Calculated properties

Compound; Space group; Theory; Volume [A^3/atom]; measured
Ba3TiO5; I4/mcm; PBE+U; 18.3; -
Ga2AlBP4; Pm; DFT-PBEsol; 17.8; -
Zn3CdSe4; P-43m; DFT-PBE; 25.1; -
Zr2Ni2In; P4/mbm; DFT-PBEsol; 16.7; -
LaCu2Ni3; P6/mmm; DFT (LDA); 13.8; -
Fe2PtPd; Pmmm; SevenNet-l3i5 (machine-learned potential); 14.2; -
NiCoPd6; P4/mmm; DFT-PBEsol; 13.6; -
In3P2Sb; I-4m2; PET-OMAD-S+D3(BJ) (machine-learned potential); 27.3; -
D022-TiGa3; -; DFT-PBEsol; 15.3; volume 15.67 Å³/atom (diffraction)
delafossite PdCoO2; R-3m; CHGNet 0.3.0 (machine-learned potential); 10.8; -
Al3NPAs; Imm2; DFT-r2SCAN; 17.1; -
Cd4S3Te; Pmm2; DFT-r2SCAN; 27.6; -